[r²SCAN] Ag3Cu5 (space group P2/m), +3% biaxial strain in the (001) plane (remark: doubtful: the k-mesh, or the interpolation on it, may be too coarse): electronic DOS in a window of about ±0.2 eV centered on the Fermi energy = 0.287 states/eV per atom
[MS-PBEl] tetragonal Ba2 Ga1 O1 Sr1 (space group P4/mmm, #123): electronic DOS in a window of about ±0.2 eV centered on the Fermi energy = 0.724 states/eV per atom
[r²SCAN] tetragonal Ba1 Ge2 Mn2 (space group I4/mmm, #139), (001)-plane biaxial strain: +2%: electronic DOS in a window of about ±0.2 eV centered on the Fermi energy = 0.573 states/eV per atom, degree of spin polarisation around EF = -3.07 %, largest on-site spin moment = 3.269 μB [measured: unstrained Ba1 Ge2 Mn2 (I4/mmm): ordered moment 3.66 μB (for Mn, 2 K, neutron powder diffraction)]
[GGA-PBEsol] tetragonal In1 Pd8 (space group I4/mmm, #139): electronic DOS in a window of about ±0.2 eV centered on the Fermi energy = 1.143 states/eV per atom
[mBEEF] tetragonal La4 O1 Sc2 (space group I4/mmm, #139): electronic DOS in a window of about ±0.2 eV centered on the Fermi energy = 1.357 states/eV per atom
[SG4] YNiSn2 (space group Cmcm): electronic DOS in a window of about ±0.2 eV centered on the Fermi energy = 0.421 states/eV per atom
[SCAN] monoclinic C1 Ge3 Si2 (space group Cm, #8): electronic DOS in a window of about ±0.2 eV centered on the Fermi energy = 0.064 states/eV per atom
[r²SCAN] trigonal Al2 Cu1 Ni3 (space group P3m1, #156), (11-20)-plane biaxial strain: -2.4%: electronic DOS in a window of about ±0.2 eV centered on the Fermi energy = 0.621 states/eV per atom, mean in-plane stress (negative in compression) = -7.473 GPa
[r²SCAN] orthorhombic Pt1 Ti5 (space group Cmmm, #65), uniaxial [010] strain of +2%: electronic DOS in a window of about ±0.2 eV centered on the Fermi energy = 1.118 states/eV per atom, ΔE vs. the undeformed cell = 2.513 meV atom⁻¹, uniaxial normal stress (compression negative) = 3.094 GPa
[WC] Sc4AsSe3 (space group Cmmm): electronic DOS in a window of about ±0.2 eV centered on the Fermi energy = 0.504 states/eV per atom
[MS2] cubic Ir1 Pd3 (space group Pm-3m, #221) (remark: doubtful): electronic DOS in a window of about ±0.2 eV centered on the Fermi energy = 1.229 states/eV per atom, average band velocity magnitude at EF = 3.436 10⁵ m/s
[HSE] HfTi3C3Si (space group R3m), +1% uniaxial strain along [0001], other dimensions held: electronic DOS in a window of about ±0.2 eV centered on the Fermi energy = 0.258 states/eV per atom, ΔE vs. the undeformed cell = 1.386 meV atom⁻¹, uniaxial normal stress (compression negative) = 3.595 GPa
[HISS] BaAu2Si (space group P63/mmc): electronic DOS in a window of about ±0.2 eV centered on the Fermi energy = 0.320 states/eV per atom
[TM] tetragonal Te4 Ti5 (space group I4/m, #87): electronic DOS in a window of about ±0.2 eV centered on the Fermi energy = 1.096 states/eV per atom
[r²SCAN] hexagonal Co3 W1 (space group P-6m2, #187): electronic DOS in a window of about ±0.2 eV centered on the Fermi energy = 0.936 states/eV per atom, average band velocity magnitude at EF = 3.112 10⁵ m/s, degree of spin polarisation around EF = -50.91 %, largest on-site spin moment = 1.967 μB
[r²SCAN] Hf2Ir2Co2GaAl (space group P-4m2), -2.4% biaxial strain in the (001) plane, other dimensions held: electronic DOS in a window of about ±0.2 eV centered on the Fermi energy = 0.238 states/eV per atom, degree of spin polarisation around EF = 99.70 %, largest on-site spin moment = 1.186 μB
[HSEsol] tetragonal Pd5 Se1 Y1 (space group P4/mmm, #123), at the lattice parameters of YPd5Te: electronic DOS in a window of about ±0.2 eV centered on the Fermi energy = 0.373 states/eV per atom
[HSE] tetragonal Cu4 Pd5 (space group I4/mmm, #139), +2% (100) biaxial strain, out-of-plane dimension fixed: electronic DOS in a window of about ±0.2 eV centered on the Fermi energy = 0.330 states/eV per atom, ΔE vs. the undeformed cell = 10.86 meV atom⁻¹, mean in-plane stress (negative in compression) = 6.003 GPa
[GAM] monoclinic Au4 Hf1 Zn1 (space group C2/m, #12): electronic DOS in a window of about ±0.2 eV centered on the Fermi energy = 0.344 states/eV per atom
[r²SCAN] Mn5FeCo4 (space group P4/mmm) (remark: doubtful): electronic DOS in a window of about ±0.2 eV centered on the Fermi energy = 0.670 states/eV per atom, degree of spin polarisation around EF = 83.69 %, Hill shear modulus = 105.6 GPa, modulus of elasticity (Hill average) = 262.6 GPa, C11 = 276.2 GPa, C12 = 119.8 GPa
[LDA (VWN)] cubic Ce1 In1 Pt4 (space group F-43m, #216): electronic DOS in a window of about ±0.2 eV centered on the Fermi energy = 0.859 states/eV per atom
[r²SCAN] orthorhombic Ga1 Zr1 (space group Cmcm, #63): electronic DOS in a window of about ±0.2 eV centered on the Fermi energy = 0.550 states/eV per atom, average band velocity magnitude at EF = 4.455 10⁵ m/s
[revTPSS] monoclinic Br2 I4 Nb1 Rb2 (space group C2/m, #12): electronic DOS in a window of about ±0.2 eV centered on the Fermi energy = 1.088 states/eV per atom
[GAM] monoclinic Co3 Ni4 Pt1 (space group P2/m, #10): electronic DOS in a window of about ±0.2 eV centered on the Fermi energy = 1.096 states/eV per atom, degree of spin polarisation around EF = -75.26 %, largest on-site spin moment = 1.902 μB
[HSE] CrPt4CoP (space group P4/mmm): electronic DOS in a window of about ±0.2 eV centered on the Fermi energy = 0.368 states/eV per atom, degree of spin polarisation around EF = 32.55 %, largest on-site spin moment = 3.341 μB
[r²SCAN] monoclinic Co2 Hf4 Ni1 Pt1 (space group Pm, #6), at p = 10 GPa: electronic DOS in a window of about ±0.2 eV centered on the Fermi energy = 0.635 states/eV per atom
[r²SCAN] tetragonal Nb1 Pd1 (space group P4/nmm, #129): electronic DOS in a window of about ±0.2 eV centered on the Fermi energy = 0.751 states/eV per atom, average band velocity magnitude at EF = 3.777 10⁵ m/s, C11 = 221.5 GPa, C12 = 232.8 GPa, C13 = 148.8 GPa, C33 = 278.3 GPa
[HSE] tetragonal As1 B1 Ba1 Ir2 (space group I4mm, #107), under +3.6% shear between [110] and [001]: electronic DOS in a window of about ±0.2 eV centered on the Fermi energy = 0.213 states/eV per atom
[TPSS] cubic Ag3 Pt1 (space group Pm-3m, #221) (remark: doubtful: the k-mesh, or the interpolation on it, may be too coarse): electronic DOS in a window of about ±0.2 eV centered on the Fermi energy = 0.287 states/eV per atom, average band velocity magnitude at EF = 8.453 10⁵ m/s
[GGA-PBEsol] tetragonal Cu1 Ga2 Pd1 (space group P4/mmm, #123): electronic DOS in a window of about ±0.2 eV centered on the Fermi energy = 0.299 states/eV per atom, average band velocity magnitude at EF = 8.422 10⁵ m/s
[rSCAN] hexagonal As1 Ba2 Cu2 P1 (space group P-6m2, #187): electronic DOS in a window of about ±0.2 eV centered on the Fermi energy = 0.106 states/eV per atom
[GGA-PBEsol] B19 MoRh: electronic DOS in a window of about ±0.2 eV centered on the Fermi energy = 0.782 states/eV per atom, average band velocity magnitude at EF = 5.107 10⁵ m/s